First-principles data

Calculations on La2Mn3Ni4Ga3 [P6/mmm] with r²SCAN yield a largest atomic moment of 3.70 μB, a magnetisation of 0.00 T, a size of the spin polarisation at Fermi level of 0.00 % and a lead of parallel spins over the best other order of -69 meV per magnetic atom.

Calculations on CrZn3P4 [P-1] with r2SCAN+rVV10 yield a largest atomic moment of 2.61 μB, a magnetisation of 0.00 T, a size of the spin polarisation at Fermi level of 0.00 % and a lead of parallel spins over the best other order of -77 meV per magnetic atom.

Calculations on YVCo3 [Pmmn] with r²SCAN yield a largest atomic moment of 1.78 μB, a magnetisation of 0.00 T, a size of the spin polarisation at Fermi level of 0.00 % and a lead of parallel spins over the best other order of -5 meV per magnetic atom.

With r2SCAN+rVV10, we obtain for Nb4Mn4Fe9Os3Ge4 [R3] a largest atomic moment of 3.72 μB, a magnetisation of 1.14 T, a size of the spin polarisation at Fermi level of 25 % and a lead of parallel spins over the best other order of 50 meV per magnetic atom.

With r2SCAN+U, we obtain for Ni4AlGeO8 [R3m] a largest atomic moment of 1.87 μB, a magnetisation of 0.26 T and a lead of parallel spins over the best other order of -98 meV per magnetic atom.

With r²SCAN, we obtain for CsFeSiO4 [P63] a largest atomic moment of 3.73 μB, a magnetisation of 0.00 T and a lead of parallel spins over the best other order of -17 meV per magnetic atom.

Calculations on TcAg2Zn [P-3m1] with r²SCAN (remark: the magnetic order is undecided) yield a largest atomic moment of 1.02 μB, a magnetisation of 0.00 T, a size of the spin polarisation at Fermi level of 0.00 % and a lead of parallel spins over the best other order of -1 meV per magnetic atom.

With r²SCAN, we obtain for CrRu4Ga2Al [I4/mmm] a largest atomic moment of 2.23 μB, a magnetisation of 0.13 T, a size of the spin polarisation at Fermi level of 56 % and a lead of parallel spins over the best other order of 10 meV per magnetic atom.

Calculations on Co2IrO4 [C2/m] with r2SCAN+U yield a largest atomic moment of 2.64 μB, a magnetisation of 0.15 T and a lead of parallel spins over the best other order of -44 meV per magnetic atom.

With r2SCAN+rVV10, we obtain for NbSeO4 [P-1] a largest atomic moment of 0.33 μB, a magnetisation of 0.00 T and a lead of parallel spins over the best other order of -46 meV per magnetic atom.

With r2SCAN+rVV10, we obtain for RuIrTeO6 [P42nm] a largest atomic moment of 0.75 μB, a magnetisation of 0.00 T, a size of the spin polarisation at Fermi level of 0.00 % and a lead of parallel spins over the best other order of -25 meV per magnetic atom.

Calculations on Rb2PdCr2Te4 [Fddd] with r2SCAN+rVV10 yield a largest atomic moment of 3.52 μB, a magnetisation of 0.00 T and a lead of parallel spins over the best other order of -74 meV per magnetic atom.

Calculations on FeGaO3 [Cm] with r2SCAN+U yield a largest atomic moment of 4.00 μB, a magnetisation of 0.00 T and a lead of parallel spins over the best other order of -134 meV per magnetic atom. As measured, FeGaO3 (Pc2_1n, Pna21) has an ordered moment of 3.9 μB (for Fe, Fe1 site). As measured, FeGaO3 (orthorhombic Pc2_1n, Pna21) has a saturation moment per atom of 0.09 μB (ceramic, 5 K, vibrating sample magnetometry).

With r²SCAN, we obtain for Ni4Pd7Zn [P4/mmm] a largest atomic moment of 1.01 μB, a magnetisation of 0.38 T, a size of the spin polarisation at Fermi level of 80 % and a lead of parallel spins over the best other order of 6 meV per magnetic atom.

With r²SCAN, we obtain for U4Co3Ni [R3] (remark: the magnetic order is undecided) a largest atomic moment of 0.58 μB, a magnetisation of 0.00 T, a size of the spin polarisation at Fermi level of 0.00 % and a lead of parallel spins over the best other order of -3 meV per magnetic atom.

With GGA-PBEsol, we obtain for Cr5CoGa3 [I4mm] (remark: the magnetic order is undecided) a largest atomic moment of 1.66 μB, a magnetisation of 0.00 T and a size of the spin polarisation at Fermi level of 0.00 %.

With GGA-PBEsol, we obtain for ZrFeBi [F-43m] a largest atomic moment of 1.18 μB, a magnetisation of 0.20 T, a size of the spin polarisation at Fermi level of 99 % and a lead of parallel spins over the best other order of 31 meV per magnetic atom.

Calculations on MoCrGa8 [Pm-3m] with r²SCAN (remark: the magnetic order is undecided) yield a largest atomic moment of 0.44 μB, a magnetisation of 0.00 T, a size of the spin polarisation at Fermi level of 0.00 % and a lead of parallel spins over the best other order of -3 meV per magnetic atom.

Calculations on Ru3Te5 [Cm] with r2SCAN+rVV10 yield a largest atomic moment of 0.38 μB, a magnetisation of 0.00 T and a size of the spin polarisation at Fermi level of 16 %.

Calculations on Ba3SrO3 [P-1] with r²SCAN yield a largest atomic moment of 0.03 μB, a magnetisation of 0.00 T and a size of the spin polarisation at Fermi level of 0.00 %.

Calculations on TaFe2Rh [P4/nmm] with r²SCAN yield a largest atomic moment of 3.14 μB, a magnetisation of 1.09 T, a size of the spin polarisation at Fermi level of 8 % and a lead of parallel spins over the best other order of 31 meV per magnetic atom.

With r2SCAN+rVV10, we obtain for AlTiS3 [C2/m] (remark: the magnetic order is undecided) a largest atomic moment of 0.70 μB, a magnetisation of 0.04 T, a size of the spin polarisation at Fermi level of 34 % and a lead of parallel spins over the best other order of 0.0 meV per magnetic atom.

Calculations on Co11O9(TeO3)2 [P-1] with r2SCAN+U+rVV10 yield a largest atomic moment of 2.58 μB, a magnetisation of 0.00 T and a lead of parallel spins over the best other order of -52.4 meV per magnetic atom.

With r2SCAN+U, we obtain for AlMo(BO3)2 [R32] a largest atomic moment of 1.79 μB, a magnetisation of 0.00 T and a lead of parallel spins over the best other order of -9 meV per magnetic atom.

Calculations on HoMnFeSi2 [Cccm] with r²SCAN (remark: 4f moments left out) yield a largest atomic moment of 2.36 μB, a magnetisation of 0.00 T, a size of the spin polarisation at Fermi level of 0.00 % and a lead of parallel spins over the best other order of -12 meV per magnetic atom.

Calculations on Mn2Sc2Se5 [C2/m] with r2SCAN+rVV10 yield a largest atomic moment of 4.35 μB, a magnetisation of 0.00 T and a lead of parallel spins over the best other order of -41 meV per magnetic atom.

Calculations on MgMn2Al [Fm-3m] with r²SCAN yield a largest atomic moment of 3.70 μB, a magnetisation of 1.34 T, a size of the spin polarisation at Fermi level of 42 % and a lead of parallel spins over the best other order of 29 meV per magnetic atom.

With HSE06+D3, we obtain for InVTe3 [P21/m] (remark: the magnetic order is undecided) a largest atomic moment of 2.11 μB, a magnetisation of 0.17 T and a lead of parallel spins over the best other order of 0.0 meV per magnetic atom.

With r2SCAN+rVV10, we obtain for Fe4VSe5 [P4/n] a largest atomic moment of 3.06 μB and a magnetisation of 0.00 T.

Calculations on Mn3MoO6 [R3] with r²SCAN yield a largest atomic moment of 3.98 μB, a magnetisation of 0.00 T and a lead of parallel spins over the best other order of -50 meV per magnetic atom.

Calculations on La2BiS5 [I4/mmm] with r2SCAN+rVV10 (remark: the magnetic order is undecided) yield a largest atomic moment of 0.19 μB, a magnetisation of 0.00 T, a size of the spin polarisation at Fermi level of 0.00 % and a lead of parallel spins over the best other order of -2 meV per magnetic atom.

Calculations on BaNi2HfO6 [C2/m] with r2SCAN+U yield a largest atomic moment of 1.68 μB, a magnetisation of 0.00 T and a lead of parallel spins over the best other order of -51 meV per magnetic atom.